Formula, Space group, Case, Functional, Remark, Result, measured
In7GaPSb7, Cm, -, PBEsol, -, mean distance from the P site to its 4 nearest neighbours 2.576 Å, -
SrBaOSe, #123, at a pressure of 4 GPa, MS2, -, volume 25 Å³/atom, -
Al3Ga5Se8, #156, +1% (0001) biaxial strain, PET-OMat-S+D3(BJ) (machine-learned potential), -, "energy relative to the unstrained cell 1.687 meV/atom; mean in-plane stress, positive in tension 1.084 GPa", -
Ga2Nb3Ta3, #25, -3% axial strain in the [100] direction, PBEsol, -, volume 17 Å³/atom, -
CuCo2, #164, -, PBE, -, density of states within about 0.2 eV of the Fermi level 0.717 states/eV per atom; mean Fermi velocity 3.869 10⁵ m/s; spin polarisation near the Fermi level -54.95 %; shear modulus (Hill average) 81.92 GPa; Young's modulus (Hill average) 212.9 GPa; elastic constant C11 328.6 GPa, -
FeZr2Se2S2, #8, +0.5% (001) biaxial strain, LDA, -, net moment 0.3 μB/atom, -
Li2P3, C2/m, at 3 GPa, PBE+D3(BJ), -, lattice constant a 5.724 Å; lattice constant b 14.97 Å; lattice constant c 4.285 Å; density 2.106 g/cm³; mean distance to the nearest neighbour 2.228 Å; shortest distance from Li to its first shell of neighbours 2.279 Å, -
MgCaAsCl, #25, -, PBEsol, without LO-TO splitting, top optical phonon 333 cm-1, -
Bi2RuTiO6, R-3, -, HSEsol, -, computed smallest direct gap 1.650 eV, -
Pt5InSi, P4/mmm, -, PET-OMat-S (machine-learned potential), -, volume 16 Å³/atom, -
AgNaCl2, #123, +0.8% (110) biaxial strain, r²SCAN, -, computed band gap 1.9 eV, -
W2NbCN2, #5, +2.25% [100]/[010] shear strain, PBE, -, density of states within about 0.2 eV of the Fermi level 0.299 states/eV per atom, -
PdHgPb4, I422, -, PBE, -, lowest optical phonon at the zone centre (negative if imaginary) 14.01 cm⁻¹, -
Zn4SnSSe4, #12, -, PET-OMat-S (machine-learned potential), -, energy of formation -0.4 eV/atom, -
ZrTa4N5, #187, -, r²SCAN, -, volume 11 Å³/atom, -
Ti3ZrO8, #6, -, MACE-MPA-0 (machine-learned potential), doubtful, volume 18 Å³/atom, -
Co4Hf4Ge7, I4/mmm, -, PBE, -, lattice constant a 13.20 Å; lattice constant c 5.209 Å; density 10.67 g/cm³; mean distance to the nearest neighbour 2.534 Å; shortest distance from Ge to its first shell of neighbours 2.432 Å; longest distance from Ge to its first shell of neighbours 3.142 Å, -
Pb3SiSe, #156, -, vdW-DF-cx, -, energy of formation 0.0 eV/atom, -
beta-trisilicon tetranitride, -, +1.2% (0001) biaxial strain, PBEsol, without LO-TO splitting, top optical phonon 1019 cm-1, unstrained Si3N4 (P63/m): highest zone-centre phonon 1047 cm⁻¹ (Raman)
Pb2Ge3C5, #5, -, HSE06@PBE, -, computed band gap 1.7 eV, -
TaScBa2O6, #25, -, PBE, doubtful, mean electron mass 0.58 m_e, -
SnSF2, #123, -, PBEsol, -, elastic constant C13 1.08 GPa; elastic constant C33 165.3 GPa; elastic constant C44 19.17 GPa; Poisson's ratio (Hill average) 0.270; longitudinal speed of sound in a polycrystal 5.282 km/s; transverse speed of sound in a polycrystal 2.967 km/s, -
Ge3Si3N8, P-6, -, PBEsol, -, mean electron mass 0.37 m_e, -
GeSi4C7, #174, -, GFN1-xTB (tight binding), doubtful: it relaxed to a cell whose proportions differ from the given one's by over 8%, volume 15 Å³/atom, -